Simulation summary

rVV10 gives Ba2SrV3O9 (P-3m1) (remark: doubtful: the k-mesh, or the interpolation on it, may be too coarse) a total magnetic moment per atom of 0.05 μ_B/atom.
DFT-r2SCAN gives CuFeS2 (I-42d, #122) (remark: not the ground state; doubtful) a crystal density of 4.686 g/cm^3, a mean nearest-neighbour (NN) spacing of 2.160 Å, a length of lattice vector a of 5.096 Å, a c of 10.02 Å and an average distance from Fe to its 4 nearest neighbors of 2.125 Å. Measurements on CuFeS2 (I-42d) find a density of 4.088 g/cm³ (chalcopyrite) and a = 5.29, c = 10.422 Å (chalcopyrite, tetragonal, 300 K, powder neutron diffraction).